Simulation summary

Task: estimate the r2SCAN result for L12 NbRu3 [Pm-3m] (-2.4% biaxial strain in the (111) plane).
Answer: volume 14.0 Å³/atom

Q: What does PBEsol give for V2Al3 [C2/m] (+2% uniaxial deformation along [001])?
A: The volume is 14.4 Å³/atom.

Task: estimate the HSE06 result for Pb2HgSTe2 [Imm2].
Answer: volume 30.1 Å³/atom

Q: What does r2SCAN give for YPt4Ag [F-43m]?
A: The volume is 17.8 Å³/atom.

Task: estimate the HSE06 result for Cd3In2GaP3Se3 [Cm] ((010) in-plane biaxial strain of +0.8%).
Answer: volume 26.4 Å³/atom

Q: What does PET-OMAD-S+D3(BJ) (machine-learned potential) give for HfSH2 [R-3m]?
A: The volume is 10.9 Å³/atom.

When HgF2 (Fm-3m) is measured, the volume is 14.17 Å³/atom (diffraction).
Task: estimate the r2SCAN result for HgF2 [Fm-3m].
Answer: volume 14.3 Å³/atom

Measurements on unstrained SiO2 (P3221) find a volume of 12.58 Å³/atom (298 K, diffraction).
Q: What does non-SCC DFTB (tight binding) give for alpha-quartz SiO2 [P3_221] ((0001) in-plane biaxial strain of +1%)?
A: The volume is 12.5 Å³/atom.

Experiment gives CaH2 (Pnma) a volume of 12.25 Å³/atom (150 K, diffraction).
Task: estimate the TPSS result for hexagonal CaH2 (starting from the P63/mmc structure).
Answer: volume 10.9 Å³/atom

In experiments on unstrained Rh (Fm-3m), the volume is 13.75 Å³/atom (diffraction).
Task: estimate the MEAM (force field) result for Rh [P6_3/mmc] ((0001) in-plane biaxial strain of +2%).
Answer: volume 14.1 Å³/atom

Task: estimate the HISS+SOC result for MgAu2SiSe4 [I-42m].
Answer: volume 24.4 Å³/atom

Task: estimate the WC result for ordered LaTe0.5S0.5 [P6_3/mmc].
Answer: volume 28.9 Å³/atom

Q: What does PBEsol give for K2NaInBr4 [P2/m]?
A: The volume is 33.0 Å³/atom.

Task: estimate the TM result for Mg2Ru2P [P4/mbm].
Answer: volume 15.5 Å³/atom

Q: What does r2SCAN give for InAl3Ga3P4Sb3 [Cm] ((001) in-plane biaxial strain of +1.5%)?
A: The volume is 24.9 Å³/atom.

Task: estimate the r2SCAN+D4 result for Be3ZnSe4 [P-43m] (+0.5% biaxial strain in the (110) plane).
Answer: volume 18.5 Å³/atom